Calculated properties

[HSE06 hybrid DFT] AlZn4Pt2Si (space group P-6m2): calculated band gap = 0.00 eV
[HSE06 hybrid DFT] YbNiIn2 (space group Cmcm): calculated band gap = 0.00 eV
[optB88-vdW] Sc4BiTe3 (space group Pmmm): calculated band gap = 0.00 eV
[HSE06 hybrid DFT] LiC2O2 (space group C2/m): calculated band gap = 3.74 eV
[v2-sregTM] InFe3 (space group Pm-3n): calculated band gap = 0.00 eV
[PBE0] AgBaN (space group C2/c), +2.4% [010] uniaxial strain, lateral dimensions fixed: calculated band gap = 1.89 eV
[GW (G₀W₀@HSE06)] InAg2F5 (space group Cmcm), ε_biax = +0.5% in the (010) plane: calculated band gap = 4.57 eV
[DFT-LDA] C10H10Br6IN2P (space group C2/m), pressurized to 1 GPa: calculated band gap = 0.44 eV
[rVV10] C5H8Cl8Ta2O5 (space group P21/c): calculated band gap = 2.78 eV
[HSE06 hybrid DFT] CuPdLa2Sb2O2 (space group P-4m2): calculated band gap = 0.00 eV
[GW (G₀W₀@PBE)] cubic perovskite rubidium calcium hydride: calculated band gap = 5.85 eV
[r2SCAN meta-GGA] Zn3Al2Se6 (space group R3): calculated band gap = 2.37 eV
[HSE06+D3(BJ)] V3HfS5Te3 (space group P3m1): calculated band gap = 0.00 eV
[HSE06 hybrid DFT] TiMoN2 (space group R-3m): calculated band gap = 0.00 eV
[HSE06 hybrid DFT] BaSi2 (space group P4332): calculated band gap = 0.38 eV [measured: BaSi2 (Pnma): band gap = 1.24 eV (diffuse reflectance)]
[DFT (PBEsol)] rhombohedral KO3I (space group R3m): calculated band gap = 1.68 eV [measured: KO3I (P1): optical gap = 4.02 eV (single crystal, 298 K, optical absorption edge)]
[AM05] HgPb2SeTe2 (space group I4/mmm): calculated band gap = 0.00 eV
[LMBJ] PbZn4S2Te3 (space group Cm), on the lattice of CdZn4S2Te3: calculated band gap = 2.12 eV
[r2SCAN meta-GGA] Al6Co2Nb (space group Fmmm): calculated band gap = 0.00 eV
[optB86b-vdW] Ni4Zr3Si3Ge (space group Imm2), biaxially strained by -3% in the (001) plane, cell otherwise fixed: calculated band gap = 0.00 eV
[DFT (PBEsol)] BaZn2Si2O7 (space group Cmcm), +1.5% shear strain between [100] and [001]: calculated band gap = 3.40 eV
[HSE03] Ni3PdTi2HfAs4 (space group Pm): calculated band gap = 0.00 eV
[B3LYP] Hg4Zn2S3Te3 (space group P3m1), at 6 GPa: calculated band gap = 0.58 eV
[rMS-RPBEl] Sc3Pt (space group Cmcm): calculated band gap = 0.00 eV